As measured, CdS (F-43m) has a volume of 24.81 Å³/atom (diffraction). HSE06+D3 gives cadmium(II) sulfide (CdS) (R-3m) a volume of 25.4 Å³ per atom. r2SCAN predicts that AgZn2S4 (Fd-3m) has a formation energy of -0.17 eV per atom. LDA gives Pd11Mn (Immm) (non-spin-polarized) a density of states within about 0.4 eV of the Fermi level of 1.722 states/eV per atom. PBEsol predicts that TiBaAs2O8 (P-3) ((0001) biaxial strain, ε = +4.5%) has a theoretical smallest direct gap of 2.734 eV.